Simulation summary

Calculations on the (110) Sc2AlN3 surface (space group I4/mmm, #139) (8.8 Å thick layer) with DFT (LDA) (remark: doubtful: it includes the strain energy of another functional's geometry) yield a γ_surf of 1.35 J/m^2. With PBE0, we obtain for hexagonal LaCl3 (space group P63/m) a calculated energy band gap of 6.58 eV. When LaCl3 (P63/m) is measured, the optical gap is 6.53 eV (10 K, luminescence excitation spectrum). With DFT (r2SCAN), we obtain for the (110) FeGa surface (space group Pm-3m, #221) (8.1 Å thick layer) a γ_surf of 0.65 J/m^2. With DFT (PBE), we obtain for the (11-20) In2AlSbAs2 surface (space group P3m1, #156) (8.7 Å thick layer) a VBM depth below vacuum of 4.92 eV.